Computed values

1. VAs4 in C2/c: DFT (PBEsol) (remark: without LO-TO splitting) top optical phonon 324 cm-1
2. CrVMoNbC2 in P4mm: LAK volume 11.9 Å³/atom
3. K2CdSiS3Te in Cm, on the lattice of Ag2CdSiS3Te: rev-vdW-DF2 computed smallest direct gap 1.397 eV
4. SrH2CdO2Cl2 in P3m1: DFT (PBEsol) static permittivity 8.8
5. TaCrSrBaO6 in F-43m: HSE12 (remark: not the ground state) lowest optical phonon at the zone centre (negative if imaginary) 90.48 cm⁻¹
6. InN in F-43m: SCAN+rVV10 volume 15.5 Å³/atom; vs experiment: InN (P63mc): volume = 15.39 Å³/atom (diffraction)
7. Li2MgSiSe3S in P1, on the lattice of Li2MgGeSe3S: B3LYP computed band gap 4.15 eV
8. HfZnAg2Te4 in I-4: r2SCAN+SOC (remark: doubtful: it includes the strain energy of another functional's geometry) energy of formation -0.43 eV/atom
9. CuCaSb in P6_3/mmc: DFT (PBEsol) computed band gap 0.00 eV
10. Pb2MgS2Se in Immm: DFT-LDA (remark: doubtful: the gap is so narrow that the bands may be inverted) mean electron mass 0.21 m_e
11. AuPdZr4 in I422: DFT (PBEsol) elastic constant C33 219.1 GPa, elastic constant C44 35.13 GPa, Poisson's ratio (Hill average) 0.400, longitudinal speed of sound in a polycrystal 4.346 km/s, transverse speed of sound in a polycrystal 1.773 km/s, elastic Debye temperature 220.1 K
12. SnCaS3 in R-3c: DFT (PBEsol) volume 22.6 Å³/atom
13. SrCuO2 in Cmcm, -2% biaxial strain in the (010) plane: hybrid DFT (HSE06) (remark: doubtful: a missing or small moment may come from starting with too little spin, or none) computed band gap 0.00 eV; vs experiment: SrCuO2 (Cmcm): optical gap = 1.42 eV (roughly, for light polarised along the Cu–O chains, at 300 K, by optical absorption and photoreflectance, on a single crystal)
14. BeLi2GeSe4 in I-4: PET-OMAD-S (machine-learned potential) energy of formation -0.79 eV/atom
15. Zr3WSi3Ge in Pm: DFT (PBEsol) elastic Debye temperature 422.2 K
16. Al2NiAg3La2 in P3m1, using the La2Pd3NiAl2 cell parameters: DFT (PBEsol) density of states within about 0.2 eV of the Fermi level 0.781 states/eV per atom